Calculated properties

- Cu₄YCa in No. 216: MACE-MPA-0 (machine-learned potential) Hill-averaged shear modulus G_H 25.01 GPa, isotropic Young's modulus in the Voigt–Reuss–Hill (VRH) scheme 67.06 GPa, elastic stiffness coefficient c11 97.26 GPa, elastic stiffness coefficient c12 56.66 GPa, elastic stiffness coefficient c44 28.75 GPa, ν_H 0.341
- K₃FrCl₄ in No. 65: GGA-PBEsol static dielectric constant ε_0 6
- A15 Zr3Au in Pm-3n: rSCAN (remark: doubtful: it includes the strain energy of another functional's geometry) ΔE_f -0.4 eV/atom
- Zn₂MgSSe₂ in No. 36: HSE max. Γ phonon freq. (computed cell) 336.9 cm-1
- CdBe₃Se₂Te₂ in No. 42: GGA-PBEsol compression modulus 62 GPa
- LiSePS in No. 6: GGA-PBEsol ΔE_f -0.6 eV/atom
- NaSeO4 in P-1: HISS volume per atom 14 Å^3/atom
- GaInYSc in No. 99: rSCAN ΔE_f -0.6 eV/atom
- GaPSSe₃ in No. 1, fixed GaAsSSe₃ cell: HSE calculated lowest direct bandgap 3.100 eV
- ordered Mg₀.₅Cd₀.₅SnSb₀.₅As₁.₅ in No. 8: PET-OMat-S (machine-learned potential) ΔE_f -0.2 eV/atom
- Sn₃Ge₄ in No. 166: r²SCAN (remark: metallic, and in good metals electrons carry most of the heat; the lattice part leaves out scattering by electrons, so may be too high) minimum optical phonon frequency ω_min at the Γ point (imaginary modes negative) 27.60 cm-1, orientation-averaged phonon thermal conductivity at 300 K 21.49 W/(m·K), basal-plane (⊥ c) lattice thermal conductivity at T = 300 K 23.34 W/(m·K), κ_L along the c axis at 300 K 17.78 W/(m·K), mean phonon thermal conductivity κ_ph at 300 K, excluding phonon-isotope scattering 23.25 W/(m·K)
- GaCuMg₂Se₄ in No. 121: r2SCAN+D3(BJ) calculated lowest direct bandgap 1.428 eV
- BaAlGaB2O7 in R3: HSE (remark: doubtful: it includes the strain energy of another functional's geometry) BaGa₂B₂O₇–BaAl₂B₂O₇ mixing energy (R32 endmembers as reference) -1.820 meV per atom
- rhombohedral AlLaO₃, -3% biaxial strain parallel to (0001): SG4 static dielectric constant ε_0 26 [experiment: unstrained AlLaO3 (R-3c): static permittivity = 24.1 (single crystal, K11 and K33 about equal, at 145 GHz)]
- Ir2MnAl in P4/mmm: PET-OMat-S (machine-learned potential) volume per atom 14 Å^3/atom
- Al₂GaN₃ in No. 71: HSEsol calculated VBM–CBM gap 4.0 eV [experiment: Al2GaN3 (alloy, P63mc): band gap = 4.87 eV (film, optical transmittance and reflectance)]
- BiYK₂S₄ in No. 10: HSE (remark: without LO-TO splitting) highest optical phonon frequency at Γ 268 cm-1
- Ti₂ZrO in No. 65: SevenNet-l3i5 (machine-learned potential) ΔE_f -1.4 eV/atom
- MgIn2Se4 in P-42m: MS2 ΔE_f -0.8 eV/atom
- GaPd₂Mg in No. 225: HSE N(E) within ~0.2 eV of E_F 0.313 states/eV per atom, Fermi-surface average of v_F 10.96 10⁵ m/s
- Pd₃Co in No. 123: DFT-LDA volume per atom 13 Å^3/atom
- PbZrCaSrO₆ in No. 146, uniaxial [1-100] strain of -1.6%: evGW0@PBEsol calculated lowest direct bandgap 3.974 eV
- Ca2SnF8 in C2/m: PET-MAD-S 1.6 (machine-learned potential) volume per atom 14 Å^3/atom
- SnZnCdSe₄ in No. 82: GGA-PBEsol ΔE_f -0.5 eV/atom
- WNbSiC₃ in No. 156, +1.6% biaxial strain parallel to (10-10): r2SCAN-L calculated VBM–CBM gap 0.0 eV
- In₄Pt in No. 221: HSE N(E) within ~0.2 eV of E_F 0.457 states/eV per atom
- HfTe in P-6m2: r²SCAN volumetric mass density 10.88 g cm⁻³, ⟨d_NN⟩ 2.893 angstrom, cell length a 3.746 angstrom, lattice parameter c 3.842 angstrom, average distance from the Hf site to its 6 nearest neighbors 2.893 angstrom
- GeBi4STe6 in P-3m1: r2SCAN+rVV10 (remark: without LO-TO splitting) highest optical phonon frequency at Γ 214 cm-1
- ordered In₀.₅Ga₀.₅VO₄ in No. 12: AM05 (remark: doubtful: it includes the strain energy of another functional's geometry) ΔE_f -2.2 eV/atom
- GaNi₆Ta in No. 123: rev-vdW-DF2 ΔE_f -0.4 eV/atom
- α-CdSO₄, at p = 4 GPa: PET-OMAD-S (machine-learned potential) (remark: without LO-TO splitting) highest optical phonon frequency at Γ 1129 cm-1
- TlNbOBr4 in C2, +1.8% shear strain between [010] and [100]: HSE calculated VBM–CBM gap 1.8 eV